Computed values

According to PET-OMat-S (machine-learned potential), antifluorite sodium selenide has a volume of 26.8 Å3/atom. Experiment gives it a volume of 26.31 Å³/atom (diffraction).
At the GGA-PBEsol level, AlGa3N4 (space group P-43m) shows a volume of 11.2 Å3/atom.
At the DFT-LDA level, hexagonal Rb3Sb (space group P63/mmc) shows a volume of 44.3 Å3/atom.
At the PW91 level, zincblende gallium antimonide (space group F-43m, #216) (+3% uniaxial strain along [001]) shows a volume of 30.2 Å3/atom.
At the r²SCAN level, antifluorite potassium telluride shows a volume of 45.7 Å3/atom. Measurements on K2Te (Fm-3m) find a volume of 45.15 Å³/atom (diffraction).
According to PET-OMAD-S (machine-learned potential), beryllium (space group P63/mmc, #194) (at 3 GPa) has a volume of 7.6 Å3/atom. In the lab, Be (P63/mmc) at ambient pressure shows a volume of 8.11 Å³/atom (diffraction).
According to DFT-LDA, ZrTi3N4 (space group Cmmm) has a volume of 9.7 Å3/atom.
At the PET-MAD-S 1.6 (machine-learned potential) level, ordered AlAs0.25Sb0.75 (space group P-4m2, #115) shows a volume of 27.8 Å3/atom.